TiPO4 (Cmcm): theory against experiment

### Volume
| source | value | notes |
|---|---|---|
| PET-OMAD-S (machine-learned potential) | 10.62 Å³/atom | calculated |
| r²SCAN | 10.71 Å³/atom | calculated |
| GGA-PBEsol | 10.63 Å³/atom | calculated |
| GGA-PBE | 11.08 Å³/atom | calculated |
| SOGGA11 | 11.45 Å³/atom | calculated |
| expt. | 11.09 Å³/atom | diffraction |

### Bulk modulus
| source | value | notes |
|---|---|---|
| GGA-PBEsol | 120.7 GPa | calculated |
| expt. | 72 GPa | single crystal, room-temperature X-ray diffraction under pressure |